DFT results

[r2SCAN+rVV10] magnesium nickel phosphide (MgNiP) (space group I4/mmm, No. 139): volume = 14 A^3/atom
[SevenNet-l3i5 (machine-learned potential)] magnesium aluminum bismuth oxide (Mg2AlBiO6) (space group R3, No. 146): volume = 11 A^3/atom
[HSE06+D3(BJ)] BiAsSe (space group C2/m), at 1 GPa: volume = 25 A^3/atom
[HSE06] intermetallic Pd5In7 (space group I4mm, No. 107): volume = 21 A^3/atom
[r2SCAN+D3(BJ)-ATM+SOC] barium strontium zinc germanide (BaSrZnGe) (space group Amm2, No. 38): volume = 32 A^3/atom
[LDA] iridium cobalt silicide (IrCo2Si3) (space group P4/mmm, No. 123): volume = 11 A^3/atom
[PET-OMAD-S (machine-learned potential)] potassium telluride (KTe) (space group Pbam, No. 55): volume = 34 A^3/atom [lab value: KTe (P63/mmc): volume 42.70 Å³/atom (diffraction)]
[LDA] Mg3Cd3Se2Te4 (space group P3m1, No. 156), under biaxial strain of -0.5% in the (0001) plane: volume = 31 A^3/atom
[PBEsol] Al2NP (space group Pmc21), at 12 GPa: volume = 14 A^3/atom
[optB86b-vdW] barium strontium aluminum oxide (BaSr2AlO) (space group P4/mmm, No. 123): volume = 29 A^3/atom
[HSE06] ordered InP0.75As0.25 (space group P3m1, No. 156), uniaxial strain ∥ [0001]: +2.4%: volume = 27 A^3/atom
[PBEsol] intermetallic CeAu2Cd (space group Fm-3m, No. 225): volume = 21 A^3/atom
[r²SCAN] RbNaLi2S2 (space group P4mm): volume = 22 A^3/atom
[PBEsol] strontium lithium silicide (SrLiSi) (space group P63/mmc, No. 194): volume = 24 A^3/atom
[rVV10] Ge4SF6 (space group R3, No. 146), under an applied pressure of 1.5 GPa: volume = 16 A^3/atom
[AM05] scandium silver aluminum germanide (Sc3AgAl3Ge2) (space group P-62m, No. 189): volume = 18 A^3/atom
[MACE-MPA-0 (machine-learned potential)] TaNiIr2 (space group I-4m2): volume = 14 A^3/atom
[PET-OMat-S (machine-learned potential)] ordered Sr0.5Ca0.5Sb2 (space group P-1, No. 2): volume = 31 A^3/atom
[mBEEF] sodium gadolinium selenide (NaGdSe2) (space group R-3m, No. 166): volume = 26 A^3/atom
[PET-MAD-S 1.6 (machine-learned potential)] In2GaAsSb2 (space group P-4m2), at 8 GPa: volume = 27 A^3/atom
[MACE-MPA-0 (machine-learned potential)] ordered Co5Si0.5Ge0.5 (space group Imm2, No. 44): volume = 11 A^3/atom
[SOGGA] Ge3PbC4 (space group Pm): volume = 14 A^3/atom
[HSE06] intermetallic La3AuGa2 (space group P4/mmm, No. 123): volume = 27 A^3/atom
[r²SCAN] CaAuP (space group P63/mmc): volume = 21 A^3/atom [lab value: volume 20.47 Å³/atom (diffraction)]